We ran r2SCAN+SOC on Zn2WMoN4 in P-6m2 (remark: doubtful: it includes the strain energy of another functional's geometry) and found that its heat of formation is -0.40 eV/atom.

When a neutral Sr vacancy in CsSr2Nb3O10 in P4/mmm (32-atom cell, from the pure elements) is calculated with r2SCAN meta-GGA, the formation enthalpy is 10.03 eV.

We ran HSE06 hybrid DFT on the (110) surface of Mg3La4Ge in P4/mmm (11.1 Å thick film) and found that its WF is 3.16 eV.

When V2MnBr6 in C2/m is calculated with HSE12 (remark: not the ground state), the magnetic moment per atom is 1.22 Bohr magnetons per atom.

We ran HSE06 hybrid DFT on the (10-10) surface of Sc4Au3Sn in R-3m (4.2 Å thick film) and found that its calculated Eg is 0.00 eV.

We ran HSE03 on a neutral vacant selenium site (Va(Se)) (site 3 of 6) in a sheet of In4Se3S (periodic cell with 32 atoms) and found that its calculated largest energy gap near the Fermi level is 1.005 eV and its calculated energy separation between the highest filled and lowest empty states is 1.005 eV.

When Cd4Sn3GeAs8 in C2 is calculated with MS2 (remark: doubtful: it includes the strain energy of another functional's geometry), the mixing energy relative to CdSnAs2 and CdGeAs2 in the I-42d structure is 4.483 meV per atom.

We ran HSE06 hybrid DFT on TaRu2In in P4/mmm and found that its calculated Eg is 0.00 eV.

When a neutral vacant rhodium site (Va(Rh)) in Rh3Cu5 in R-3m (32-atom supercell, Rh-rich conditions) is calculated with HSE06 hybrid DFT (remark: doubtful: it includes the strain energy of another functional's geometry), the formation enthalpy is 1.08 eV.

We ran DFT (PBEsol) on Zr4Se3S in I4mm (remark: doubtful) and found that its mixing energy relative to ZrS and ZrSe in the P4/nmm structure is 16.03 meV per atom.

We ran HSE06 hybrid DFT on a (100) slab of Pd2ZnIn2 (film thickness ~10 Å, plane indexed on the ordered lattice, Tl replacing the outermost In atoms) and found that its mean density of states in a window of roughly ±0.2 eV centred on EF is 0.356 states/eV per atom.

When Cs3RbSn4Bi4 in Cm is calculated with DFT (PBEsol), the mixing energy relative to CsSnBi and RbSnBi in the P63mc structure is 0.442 meV per atom.

We ran r2SCAN meta-GGA on a hafnium substitutional on zirconium (Hf(Zr)) in Zr2Pd9Cu in P4/mmm (1 of 4 replaced) and found that its cell parameter a is 3.972 Å, its length of lattice vector c is 11.71 Å, its average bond length at the dopant site (12 nearest neighbors) is 2.801 Å and its per-atom volume change ΔV/V0 is -0.223 %.

We ran PBEsol+D3(BJ) on a silicon substitutional on gallium (Si(Ga)) (site 1 of 3) in In3Ga3Al2P8 in Pm (1 of 6 replaced) and found that its calculated largest energy gap near the Fermi level is 0.569 eV and its calculated energy separation between the highest filled and lowest empty states is 0.000 eV.

We ran HSE06 hybrid DFT on a gallium substitutional on indium (Ga(In)) in UIn3 in Pm-3m (1 of 24 replaced) (remark: doubtful: it includes the strain energy of another functional's geometry) and found that its substitutional energy is 0.02 eV.

When a neutral Zr vacancy (next to 4 Ag and 8 Zr) in HfZr4Ag in P4/mmm (24-atom cell, from the pure elements) is calculated with optB88-vdW (remark: doubtful: it includes the strain energy of another functional's geometry), the formation enthalpy is 2.03 eV.

When a tantalum substitutional on niobium (Ta(Nb)) in Ti4NbAl11 in P4mm (1 of 4 replaced) is calculated with DFT-LDA (remark: doubtful: it includes the strain energy of another functional's geometry), the substitutional energy is 0.21 eV.

When YPd3Al2 in P63/mmc is calculated with mBEEF, the mean density of states in a window of roughly ±0.4 eV centred on EF is 0.395 states/eV per atom.

When rock-salt tantalum monocarbide in Fm-3m is calculated with MS-B86bl, the mean density of states in a window of roughly ±0.4 eV centred on EF is 0.306 states/eV per atom.

We ran HSE06 hybrid DFT on Zr4Ag in I4/mmm and found that its mean density of states in a window of roughly ±0.2 eV centred on EF is 0.657 states/eV per atom.

When neutral interstitial hydrogen (H(i)) in Cd4SSe3 in C2/m (periodic cell with 32 atoms) is calculated with DFT (PBEsol) (remark: doubtful: it relaxed to a cell whose proportions differ from the given one's by over 8%), the mean density of states in a window of roughly ±0.4 eV centred on EF is 0.080 states/eV per atom.

Experimentally, undoped Cu2CdGeSe4 (I-42m) has a band gap of 1.29 eV (300 K). We ran r2SCAN meta-GGA on Al substituting for Ge in stannite Cu2CdGeSe4 in I-42m (1 in 4) and found that its calculated largest energy gap near the Fermi level is 0.345 eV and its calculated energy separation between the highest filled and lowest empty states is 0.000 eV.

When TiCu2F8 in P-3m1 is calculated with mBEEF, the heat of formation is -2.53 eV/atom.

When the (100) surface of CoGa3 in P42/mnm (6.2 Å thick film) is calculated with DFT (PBEsol), the mean density of states in a window of roughly ±0.2 eV centred on EF is 0.773 states/eV per atom.